Calculated properties

compound	space group	system	observed	functional	remark	atomic volume [A^3/atom]
rutile tin dioxide	-	pressure: 8 GPa	SnO2 (P42/mnm) at ambient pressure: volume 11.92 Å³/atom (diffraction)	PBE	-	12
Ge3Si5	Pmm2	+1% biaxial strain parallel to (001)	-	r²SCAN	-	21
In4GaAlN6	Cm	-	-	GFN1-xTB (tight binding)	-	16
PtAuSn6Bi2	C2	-	-	r2SCAN+rVV10	-	25
AlB3N4	Imm2	-	-	PBEsol+D3(BJ)	doubtful: it relaxed to a cell whose proportions differ from the given one's by over 8%	9
LiCaGaAs2	P3m1	-2.4% biaxial strain parallel to (0001)	-	SevenNet-l3i5+D3(BJ) (machine-learned potential)	-	20
Mn2HgSn	Pmmm	-	-	PET-OMat-S (machine-learned potential)	not the ground state	18
InSc3N4	Pmmn	-	-	SevenNet-l3i5 (machine-learned potential)	-	14
HfSn2O6	I4/mmm	-	-	MACE-MPA-0+D3(BJ) (machine-learned potential)	-	11
Ge3Si3C2	P3m1	-	-	PBEsol	-	15
cubic germanium selenide	-	-	GeSe (Pnma): volume 22.91 Å³/atom (diffraction)	PBEsol	-	21
cadmium metavanadate	Fm-3m	pressure: 10 GPa	CdV2O6 (C2/m) at ambient pressure: volume 12.01 Å³/atom (diffraction)	LDA	-	11
Si2CGe	Pmn2_1	-	-	GFN1-xTB (tight binding)	-	16
NbMo7N8	P3m1	-1% uniaxial strain along [0001]	-	PBEsol	-	10
Au2Na	Fd-3m	-	volume 20.16 Å³/atom (diffraction)	PBE	-	21
LaOBiTe2	P4/nmm	-	-	SevenNet-l3i5+D3(BJ) (machine-learned potential)	-	28